Calculated properties

CsCl-type LiAg [Pm-3m] was studied in DFT (PBE), where its atomic volume equals 15.8 Å3/atom. Measurements on LiAg (Pm-3m) find a volume of 15.90 Å³/atom (diffraction).
the vanadium niobium sulfide VNbS₄ [I4̄m2] was studied in PET-OMat-S (machine-learned potential), where its atomic volume equals 19.0 Å3/atom.